Formula, Symmetry, System, experimental value, Functional, Remark, Result
LiBiSe2, P4mm, -, -, PBE, doubtful: the gap is so narrow that the bands may be inverted, electron effective mass 0.13 electron masses
Mo3Ti4N7, C2/m, -, -, PET-OMAD-S (machine-learned potential), -, lowest optical phonon at the zone centre (negative if imaginary) 120.4 cm⁻¹
AlCl₃, #12, under uniaxial strain of -0.5% in the [010] direction, -, PBE0, -, theoretical smallest direct gap 7.431 eV
Sc2YN3, P-3m1, -, -, SevenNet-l3i5 (machine-learned potential), -, shear modulus (Hill average) 121.4 GPa; Young's modulus (Hill average) 295.7 GPa; elastic constant C11 336.9 GPa; elastic constant C12 96.60 GPa; elastic constant C13 89.54 GPa; elastic constant C33 348.9 GPa
Fe₂SiO₄, #121, -, "Fe2SiO4 (Pnma): volume 10.97 Å³/atom (293 K, diffraction)", LDA, not the ground state, volume 11.3 Å³ per atom
Ti₂SrPbO₆, #99, -, Pb0.5Sr0.5TiO3 (alloy): optical gap 3.55 eV (film), PBEsol, -, theoretical band gap 1.85 eV
GeZr₃O₈, #25, at the lattice parameters of HfZr₃O₈, -, LDA, -, mean distance to the nearest neighbour 1.964 Å; mean distance from the Ge site to its 8 nearest neighbours 2.180 Å
ordered Hf₀.₅Zr₀.₅SiO₄, #47, -, "Hf0.5Zr0.5SiO4 (alloy, I41/amd): highest zone-centre phonon 1014 cm⁻¹ (Raman spectroscopy)", PET-OMat-S (machine-learned potential), without LO-TO splitting, highest zone-center phonon 919 cm⁻¹
NaAgCl₂, #166, -, -, PBEsol, -, electron effective mass 0.34 electron masses
cubic perovskite RuBaO₃, -, under uniaxial strain of +2% in the [111] direction, -, r2SCAN, doubtful, density of states within about 0.2 eV of the Fermi level 0.245 states/eV per atom; largest spin moment on one atom 1.605 μB
ordered CuGa₀.₅Al₀.₅O₂, #164, +1% (0001) biaxial strain, -, r2SCAN, -, lowest optical phonon at the zone centre (negative if imaginary) 62.77 cm⁻¹
Zr₂CaSr₂O₇, #107, -, -, rigid-ion Morse (force field), without LO-TO splitting, highest zone-center phonon 908 cm⁻¹
ordered HfS₀.₆Se₁.₄, #156, -, -, r2SCAN+rVV10, -, volume 24.3 Å³ per atom
ordered Sn₀.₂₅Ge₀.₁₂₅Si₀.₆₂₅, #111, -, -, r2SCAN, -, electron effective mass 0.14 electron masses
ordered CoGe₀.₂₅Si₀.₇₅, #4, at p = 10 GPa, -, PBEsol, -, density of states within about 0.4 eV of the Fermi level 0.354 states/eV per atom
CrB-type YSi, Cmcm, -2.4% biaxial strain in the (100) plane, -, MACE-MPA-0 (machine-learned potential), -, volume 21.0 Å³ per atom